DFT results

KSbSe₂ (001) surface (P2/c), 12.5 Å film
functional: PBE
valence band maximum below the vacuum level: 4.8 eV

gallium arsenide (GaAs), (110)-oriented surface, 6.1 Å film
functional: PBE+D3(BJ)
valence band maximum below the vacuum level: 5.0 eV
lab value: ionisation energy = 5.56 eV ((110) face)

Cd₂ZnTe₃ (11-20) surface (P3m1), 9.2 Å film
functional: rev-vdW-DF2
valence band maximum below the vacuum level: 5.5 eV

ordered Hf₀.₅Zr₀.₅O₂ (110) surface (I4₁/a), 5.4 Å film
functional: HSE06@PBE
valence band maximum below the vacuum level: 6.4 eV

mercuric sulfate (HgSO₄), point defect Ga_Hg in a sheet, 1 in 4
functional: PBE
remark: doubtful
valence band maximum below the vacuum level: 6.5 eV

ordered Si₀.₅Ge₀.₅ (0001) surface (R-3m), 19.2 Å film, hydrogen-capped
functional: HSE06@PBE
valence band maximum below the vacuum level: 4.8 eV

ScGaS3 (P3m1), sheet, 1 layer
functional: LDA
remark: doubtful
valence band maximum below the vacuum level: 5.2 eV

monoclinic InSe (C2/m), sheet, 2 layers
functional: r2SCAN
valence band maximum below the vacuum level: 5.6 eV

rhombohedral chromium(III) chloride, two-dimensional crystal, 1 layer
functional: LDA
valence band maximum below the vacuum level: 6.4 eV

ScGaO₃ (100) surface (C2/m), 18.8 Å film
functional: PBEsol
valence band maximum below the vacuum level: 6.5 eV

WSSe (R3m), two-dimensional crystal, 3 layers
functional: LAK
remark: doubtful
valence band maximum below the vacuum level: 3.7 eV

BiSbSe₃ (R3m), two-dimensional crystal, 2 layers
functional: LDA
remark: doubtful
valence band maximum below the vacuum level: 5.6 eV

TiGeO₄ (010) surface (Cmmm), 6.5 Å film
functional: PBEsol
valence band maximum below the vacuum level: 7.9 eV

CaCdAsBr (11-20) surface (P-6m2), 9.6 Å film
functional: HSE06
valence band maximum below the vacuum level: 4.9 eV

Sb₂Se₂Te (R3m), two-dimensional crystal, 3 layers
functional: HSE06@PBE
remark: doubtful
valence band maximum below the vacuum level: 4.4 eV

ordered Hf₀.₈Zr₀.₂Se₂ (C2/m), two-dimensional crystal, 2 layers
functional: HSE06@PBE
valence band maximum below the vacuum level: 6.0 eV

chromium tribromide (CrBr₃) (R-3), two-dimensional crystal, 1 layer
functional: LDA
valence band maximum below the vacuum level: 6.3 eV

Ge₂N₂O (010) surface (Cmc2₁), 11.6 Å film
functional: PBE0@PBE
valence band maximum below the vacuum level: 7.9 eV

ordered In₀.₄Ga₀.₂Al₀.₄As (11-20) surface (R3m), 4.1 Å film
functional: PBEsol
valence band maximum below the vacuum level: 5.4 eV

HgZnS2 (R3m), (11-20) surface, 5.9 Å film
functional: HSE06@PBE
valence band maximum below the vacuum level: 6.6 eV

CdZnTe2 (P3m1), (11-20) surface, 4.5 Å film
functional: PBE
valence band maximum below the vacuum level: 5.6 eV

Y2O2Te (I4/mmm), (100) surface, 3.9 Å film
functional: LDA
valence band maximum below the vacuum level: 4.7 eV

ordered GaTe₀.₅Se₀.₅ (P6₃mc), two-dimensional crystal, 4 layers
functional: HSE06@PBE
remark: doubtful
valence band maximum below the vacuum level: 5.7 eV

anosovite-type tantalum(V) nitride (010) surface, 10.2 Å film
functional: WC
valence band maximum below the vacuum level: 6.0 eV
lab value: Ta3N5 (orthorhombic, Cmcm): ionisation energy = 6.2 eV (nanostructure, UPS)

MoSSe (P-3m1), sheet, 1 layer
functional: PBEsol
remark: doubtful
valence band maximum below the vacuum level: 6.0 eV

alpha-cesium chloride (110) surface (Pm-3m), 11.5 Å film
functional: r2SCAN
valence band maximum below the vacuum level: 5.7 eV
lab value: CsCl (Pm-3m): ionisation energy = 7.71 eV (photoelectric threshold)

phenacite-type germanium nitride (0001) surface, 6.2 Å film
functional: LDA
valence band maximum below the vacuum level: 6.4 eV

GaAlNAs (R3m), (11-20) surface, 7.1 Å film
functional: r2SCAN
valence band maximum below the vacuum level: 5.2 eV

Al2NP (P3m1), (11-20) surface, 5.2 Å film
functional: r²SCAN+rVV10
valence band maximum below the vacuum level: 5.6 eV

ordered InTe₀.₅S₀.₅, two-dimensional crystal
functional: PBEsol
valence band maximum below the vacuum level: 5.7 eV

ordered Sn₀.₅Ge₀.₅O₂ (010) surface (Cmmm), 13.1 Å film
functional: LDA
valence band maximum below the vacuum level: 7.8 eV

γ-indium sulfide, two-dimensional crystal, 2 layers
functional: vdW-DF-cx
valence band maximum below the vacuum level: 6.8 eV